Within r²SCAN, AsAuF6 (space group Fm-3m, #225) is found to have a CBM effective mass of 0.51 m_0.
Within GGA-PBEsol, MnFe3Si4 (space group R3) (+0.8% biaxial strain in the (0001) plane) is found to have a volume per atom of 11.0 Å3/atom.
Within SevenNet-0 (machine-learned potential), Ga2AlPAs2 (space group Imm2) (-3% biaxial strain in the (010) plane) is found to have an energy relative to the unstrained structure of 15.50 meV/atom and a ⟨σ∥⟩ (tension positive) of -3.674 GPa.
ZrPd8 (space group I4/mmm) (at 2 GPa) was studied in GGA-PBEsol, where its density of states within about 0.2 eV of the Fermi energy equals 0.934 states/eV per atom.
Sn3Si (space group Imm2, #44) (pressurized to 1.5 GPa) was studied in GGA-PBEsol, where its volume per atom equals 29.6 Å3/atom.
Within MS-PBEl, ZrBa2STe2Se (space group Immm, #71) is found to have a volume per atom of 33.7 Å3/atom.
As measured, unstrained ZnSiP2 (I-42d) has a smallest direct gap of 3.03 eV (80 K, thermoreflection). Within revPBE0, chalcopyrite-type zinc silicon diphosphide (-2.4% equibiaxial strain in (110)) is found to have a calculated lowest direct bandgap of 2.380 eV.
Within MS-PBEl, C28Cl14O6 (space group P21/c, #14) (remark: doubtful: it includes the strain energy of another functional's geometry) is found to have an E_form of -0.13 eV atom⁻¹.
Bi2SnCaO8 (space group Cmmm, #65) was studied in GGA-PBEsol, where its lowest zone-center optical phonon frequency (negative if imaginary) equals 58.02 1/cm.
As measured, Ni3Mn (Pm-3m) has a volume of 11.60 Å³/atom (diffraction). Within GGA-PBEsol, Ni3Mn (space group P63/mmc, #194) is found to have a volume per atom of 10.7 Å3/atom.
Within PET-OMAD-S (machine-learned potential), Cd2PCl (space group R3m) is found to have a modulus of rigidity (Hill average) of 11.16 GPa, a Hill-averaged Young's modulus of 30.08 GPa, a C11 of 77.94 GPa, a C12 of 45.46 GPa, a C13 of 13.48 GPa and a C33 of 34.92 GPa.
Within r²SCAN, InB2P2Sb (space group P3m1, #156) is found to have a mass per unit volume of 4.841 g/cc, a mean distance to the closest neighbouring atom of 2.170 Å, a cell parameter a of 3.691 Å, a c-axis lattice parameter of 9.308 Å and a ⟨dNN⟩ (In site, 4-fold coordination) of 2.461 Å.
Within GGA-PBEsol, GaNi2Al (space group Fm-3m) is found to have a bulk modulus K of 175 GPa.
Pb2Rb2AsP (space group R3m, #160) (in the Cs2Pb2AsP lattice) was studied in GW (G0W0@PBE), where its calculated lowest direct bandgap equals 0.730 eV.
Within HSE06+D3, GeCl3 (space group R-3, #148) (pressurized to 4 GPa) is found to have a volume per atom of 24.7 Å3/atom.
Pb3HgS3Se (space group R3m) was studied in PET-OMAD-S (machine-learned potential), where its E_form equals -0.41 eV atom⁻¹.